Calculated properties

GGA-PBEsol gives ScInAl2O6 [P-3m1] (at 3 GPa) a static ε_r of 13. GGA-PBE gives fluorite CaF2 a static ε_r of 8. Measurements on it find a static permittivity of 6.47. GGA-PBEsol predicts that Y2InN3 [P-3m1] has a static ε_r of 43. GGA-PBEsol predicts that normal spinel Mg2SnO4 has a static ε_r of 10. When Mg2SnO4 (alloy, Fd-3m) is measured, the static permittivity is 7.6 (microwave cavity). GGA-PBE predicts that ZrO2 [P42/nmc] has a static ε_r of 92. Experiment gives ZrO2 (P42/nmc) a static permittivity of 26 (tetragonal, ceramic, 298 K, at 100 kHz). GGA-PBE predicts that α-cristobalite SiO2 [P41212] has a static ε_r of 4. When it is measured, the static permittivity is 3.81 (cristobalite, ceramic, microwave frequency). GGA-PBEsol predicts that O2-LiCoO2 (-2.25% biaxial strain parallel to (0001)) (remark: doubtful) has a static ε_r of 15. GGA-PBEsol predicts that Sn3SiO8 [Cmmm] (remark: doubtful) has a static ε_r of 13. GGA-PBE gives BaO [P63/mmc] a static ε_r of 34. Experimentally, BaO (rocksalt, Fm-3m) has a static permittivity of 34. GGA-PBEsol gives tetragonal perovskite PbTiO3 (+1% biaxial strain parallel to (110)) a static ε_r of 71. In experiments on unstrained PbTiO3 (tetragonal perovskite, P4mm), the static permittivity is 200 (298 K). GGA-PBE gives half-Heusler TiPtSn a static ε_r of 26. GGA-PBEsol gives Mg2TaSb3O12 [Cmm2] a static ε_r of 14.